{"compound": "marcasite-type ruthenium diarsenide", "system": "at 4 GPa", "method": "GW (G0W0@PBEsol)", "calculated band gap [eV]": 0.8, "observed": "RuAs2 (Pnnm) at ambient pressure: band gap 0.69 eV (powder, temperature-dependent resistivity)"}
{"compound": "indium(III) phosphide (InP)", "system": "+0.75% uniaxial strain along [001]", "method": "GLLB-SC", "calculated band gap [eV]": 1.4, "observed": "unstrained InP (cubic (-43m), F-43m): band gap 1.35 eV"}
{"compound": "tetragonal titanium dihydride", "system": "at 3 GPa", "method": "AM05", "remark": "doubtful", "mean Fermi velocity [10⁵ m/s]": 2.535}
{"compound": "hexagonal zinc(II) selenide", "method": "PBEsol", "density [g/cm³]": 5.370, "mean distance to the nearest neighbour [Å]": 2.437, "lattice constant a [Å]": 3.973, "lattice constant c [Å]": 6.530, "mean distance from the Se site to its 4 nearest neighbours [Å]": 2.438, "observed": "density 5.28 g/cm³ (wurtzite), a = 4 Å (wurtzite, metastable phase)"}
{"compound": "hexagonal potassium antimonide", "method": "HSE06@PBE", "calculated band gap [eV]": 1.0, "observed": "band gap 1.1 eV (hexagonal, Na3As type, n-type)"}
{"compound": "ordered Hf0.25Ti0.75B2", "space_group": "P6/mmm", "method": "PBEsol", "formation energy [eV per atom]": -1.1}
{"compound": "BiMgHg", "space_group": "P4/nmm", "method": "SevenNet-0 (machine-learned potential)", "volume [Å³ per atom]": 27}
{"compound": "α-calcium", "method": "PBEsol", "resistivity at 300 K [μΩ cm]": 10, "observed": "resistivity 3.6 μΩ cm (fcc, 295 K)"}
{"compound": "rhombohedral aluminum trifluoride", "method": "PBE", "mean electronic relative permittivity": 1.933, "long-wavelength refractive index (mean over directions)": 1.390, "birefringence (extraordinary less ordinary index)": 0.001, "observed": "refractive index 1.376"}
{"compound": "NaSnP", "space_group": "P63mc", "method": "HSE06@PBE", "calculated smallest direct gap [eV]": 1.916}
{"compound": "AlPtTi2", "space_group": "P3m1", "method": "EAM (force field)", "remark": "doubtful: it relaxed to a cell whose proportions differ from the given one's by over 8%", "shear modulus (Hill average) [GPa]": 35.08, "Young's modulus (Hill average) [GPa]": 96.19, "elastic constant C11 [GPa]": 181.1, "elastic constant C12 [GPa]": 110.0, "elastic constant C13 [GPa]": 82.57, "elastic constant C33 [GPa]": 206.9}
{"compound": "VTaC", "space_group": "P3m1", "method": "PBEsol", "lowest optical phonon at the zone centre (negative if imaginary) [cm⁻¹]": 183.9, "resistivity from phonons at 300 K (in the basal plane) [μΩ cm]": 26.66, "resistivity from phonons at 300 K (along c) [μΩ cm]": 22.90, "electron-phonon coupling constant λ": 0.157, "electrons' mean free path at 300 K [nm]": 11.74}
{"compound": "rock-salt scandium arsenide", "method": "r2SCAN", "Drude plasma energy (mean over directions) [eV]": 2.599, "resistivity times mean free path, ρλ (mean over directions) [10⁻¹⁶ Ω m²]": 52.41, "Poisson's ratio (Hill average)": 0.227, "longitudinal speed of sound in a polycrystal [km/s]": 5.984, "transverse speed of sound in a polycrystal [km/s]": 3.554, "elastic Debye temperature [K]": 428.0}
{"compound": "Pb3SiO8", "space_group": "Immm", "method": "r2SCAN", "volume [Å³ per atom]": 12}
{"compound": "B3 aluminium phosphide", "system": "-1% biaxial strain in the (001) plane", "method": "PBEsol", "calculated smallest direct gap [eV]": 3.171, "observed": "unstrained AlP (F-43m): smallest direct gap 3.56 eV (300 K)"}
{"compound": "3R-RhAgO2", "method": "PBE", "lowest optical phonon at the zone centre (negative if imaginary) [cm⁻¹]": 79.64}